Benchmark for B2 TiTc

Lattice constant a: experiment: 3.091 Å (CsCl type, annealed at 700 °C, X-ray diffraction); 3.11 Å (diffraction) | calculated: PBEsol 3.066 Å
Volume: experiment: 15.04 Å³/atom (diffraction) | calculated: PBE 14.96 Å³/atom; LDA 14.08 Å³/atom; PBEsol 14.44 Å³/atom; r2SCAN 14.76 Å³/atom